Calculated properties

When Cs3GdO3 (No. 12) is calculated with r2SCAN, the volume is 27.4 Å³ per atom.
When AsClF4 (Imm2) is calculated with r2SCAN+rVV10, the volume is 18.1 Å³ per atom.
We ran r2SCAN on LuZrPd2 (P4/nmm) and found that its volume is 19.4 Å³ per atom.
In the lab, Pt3Sc (Pm-3m) shows a volume of 15.45 Å³/atom (diffraction). When L12 Pt3Sc is calculated with r2SCAN+rVV10, the volume is 15.6 Å³ per atom.